When BaZnO2 (Cmcm) (-1% biaxial strain in the (001) plane) is calculated with DFT (r2SCAN), the calculated direct band gap is 2.939 eV.

We ran evGW@r²SCAN on Al1 As1 H1 Na1 (No. 186) (-2% axial strain in the [11-20] direction) and found that its calculated bandgap is 3.30 eV.

We ran PET-OMat-S+D3(BJ) (machine-learned potential) on ZnHg3S3Te (Pmn21) and found that its formation energy is -0.30 eV/atom.

When Br1 Lu3 O4 (No. 123) is calculated with MACE-MPA-0 (machine-learned potential), the wavenumber of the lowest-lying optical phonon at the Brillouin zone centre (negative if imaginary) is -46.72 cm-1.

We ran HSE03+SOC on Hf1 In4 V2 (No. 139) and found that its average volume per atom is 19.3 A^3/atom.

When Cu1 La1 Ni1 Si1 (No. 186) (keeping the SrNiCuSi lattice) is calculated with DFT-PBEsol, the basal-plane resistivity due to electron-phonon scattering at 300 K is 33.25 uOhm cm, the ρph(300 K) along c is 74.58 uOhm cm, the total EPC strength λ is 0.681 and the electron MFP at 300 K is 3.558 nm.

When ordered Ba0.5Ca1.5Zn (No. 99) is calculated with DFT-PBEsol, the bulk modulus B0 is 23 GPa.

We ran optPBE-vdW on ordered AgIn0.5Al0.5OSe (No. 1) and found that its average volume per atom is 20.3 A^3/atom.

We ran DFT (LDA) on L12 TiAl3 (Pm-3m) (remark: without LO-TO splitting) and found that its highest optical phonon frequency at Γ is 358 cm-1.

When Nb1 S2 Se2 Sn1 (No. 187) (P = 2 GPa) is calculated with HSE06+D3(BJ) (remark: without LO-TO splitting), the highest optical phonon frequency at Γ is 387 cm-1.

When Ca1 Sn1 Zn1 (P63mc) is measured, the volume is 23.86 Å³/atom (diffraction). We ran DFT (r2SCAN) on Ca1 Sn1 Zn1 (No. 216) and found that its average volume per atom is 24.6 A^3/atom.

We ran HSE06+BSE on LiS (P-1) and found that its ground-state direct-exciton binding energy is 0.879 eV and its first bright exciton energy EX is 2.045 eV.